crystal & symmetry & case & functional & remark & result & experiment \\
\hline
monoclinic Mg$_4$Ag$_4$Zn$_7$Ga & C2, monoclinic & far configuration & DFT-LDA & - & electronic density of states near the Fermi level (within about 0.4 eV) 0.294 states/eV per atom & - \\
trigonal SrMnTeO$_6$ & P312, trigonal & neutral oxygen vacancy, 27-atom supercell & DD-r2SCANH & - & calculated largest spacing between adjacent energy levels near the Fermi level 2.142 eV; calculated highest occupied to lowest unoccupied eigenvalue gap 2.142 eV; net spin magnetic moment per cell 9 μ_B; largest single-site spin moment (m$_{max}$) 2.964 μ_B & - \\
monoclinic MnZn$_2$O$_3$ & Cc, monoclinic & neutral zinc vacancy (site 2 of 2), 36-atom cell, chemical potentials of the pure elements & r2SCAN meta-GGA & - & defect formation enthalpy ΔH$_f$ 3.42 eV & - \\
orthorhombic FrAuSe(1 0 0) slab & Cmcm, orthorhombic & 7.3-Å-thick slab & HSE06 hybrid DFT & - & electron affinity 2.18 eV & - \\
tetragonal CaRu$_2$BSnSi & P4mm, tetragonal & - & PBEsol+DMFT & - & largest screened d-shell local moment in the paramagnetic phase 0.000 μ_B; largest equal-time local magnetic moment of any d shell 1.414 μ_B; quasiparticle mass renormalization 1.049 & - \\
orthorhombic PtAgF$_4$ & Fmmm, orthorhombic & mercury atom occupying a silver lattice site, sublattice concentration 1/4 & rMS-RPBEl & - & electronic density of states near the Fermi level (within about 0.4 eV) 0.940 states/eV per atom & - \\
monoclinic HfTa$_5$C$_6$ & C2/m, monoclinic & neutral interstitial carbon, 36-atom cell, chemical potentials of the pure elements & SevenNet-l3i5 (machine-learned potential) & - & defect formation enthalpy ΔH$_f$ 4.76 eV & - \\
monoclinic Cu$_2$HgGeTe$_3$S & Cm, monoclinic & - & r2SCAN meta-GGA & - & ΔH$_f$ -0.19 eV atom⁻¹ & - \\
monoclinic YNiAu(0 0 1) slab & P2$_1$/c, monoclinic & 13.7-Å-thick slab & HSE06 hybrid DFT & - & electronic density of states near the Fermi level (within about 0.2 eV) 0.480 states/eV per atom & - \\
orthorhombic HfPd$_8$Al$_2$(0 0 1) slab & Immm, orthorhombic & 12.2-Å-thick slab & r2SCAN meta-GGA & - & electronic density of states near the Fermi level (within about 0.2 eV) 0.303 states/eV per atom & - \\
tetragonal Na$_2$BaSiSe$_4$(1 0 0) slab & I-42m, tetragonal & 11.1-Å-thick slab & HSE12s & - & ionization energy 6.33 eV & - \\
LaPdIn$_2$ & - & (001)-cut slab, ~11 Å thick, outermost In replaced by Cd & HISS & - & electron work function 3.86 eV & - \\
Co2GaAl & Fm-3m & - & GGA-PBEsol & - & lattice parameter a 5.660 Å; ρ 7.861 g/cm3; average nearest-neighbor distance 2.451 Å; minimum atomic pair distance r$_{min}$ 2.451 Å & - \\
Au & Fm-3m & Mg substituting for Au, 1 in 27 & HSE06 hybrid DFT & doubtful & substitution energy E$_{sub}$ -1.49 eV & - \\
tetragonal SrPdZnGa$_2$(1 0 0) slab & I-4m2, tetragonal & 8.7-Å-thick slab & r2SCAN+D3(BJ) & - & surface energy σ 1.17 J m-2 & - \\
orthorhombic Zr$_2$TaVNb$_{12}$ & Imm2, orthorhombic & - & HSE06 hybrid DFT & - & calculated energy band gap 0.00 eV & - \\
MgAl2Nb6C3 & Cm & - & GGA-PBEsol & doubtful: it relaxed to a cell whose proportions differ from the given one's by over 8% & bulk elastic modulus 166 GPa & - \\
CdIn5Al2Sb8 & P-4 & middle pair & r2SCAN meta-GGA & - & minimum distance between the two cadmium atoms 6.387 Å & - \\
orthorhombic ordered In$_{0.5}$Ga$_{0.5}$As$_{0.75}$Sb$_{0.25}$ & Pmm2, orthorhombic & neutral antisite antimony on the gallium sublattice (next to 2 As and 2 Sb), 32-atom supercell & r2SCAN meta-GGA & - & net spin magnetic moment per cell 0.000 μ_B; largest single-site spin moment (m$_{max}$) 0.000 μ_B & - \\
Sr2SbBr & R-3m & Se substituting for Sb, 1 in 7 & r2SCAN meta-GGA & - & lattice parameter a 4.755 Å; unit-cell edge length c 22.15 Å; mean dopant–neighbour distance over the 6 closest atoms 3.173 Å; ΔV/V (per-atom volumes) -2.559 % & - \\
monoclinic copper(II) selenate & C2/c, monoclinic & neutral interstitial helium atom, 36-atom cell, chemical potentials of the pure elements & GGA-PBEsol & - & defect formation enthalpy ΔH$_f$ 0.21 eV & - \\
monoclinic MnFe$_5$Ni$_6$(1 0 0) slab & C2/m, monoclinic & 18.2-Å-thick slab & GGA-PBEsol & - & surface energy σ 2.56 J m-2 & - \\
Ba3ZnN2O & P4/mmm & As substituting for N, 1 in 8 & LAK & doubtful: it includes the strain energy of another functional's geometry & substitution energy E$_{sub}$ -0.15 eV & - \\
wurtzite-derived Zn$_2$PN$_3$ & - & antimony atom occupying a nitrogen lattice site (next to 1 P), sublattice concentration 1/18 & r2SCAN meta-GGA & - & calculated largest spacing between adjacent energy levels near the Fermi level 1.728 eV; calculated highest occupied to lowest unoccupied eigenvalue gap 1.728 eV & undoped Zn2PN3 (Cmc21): band gap = 3.7 eV (powder, diffuse reflectance) \\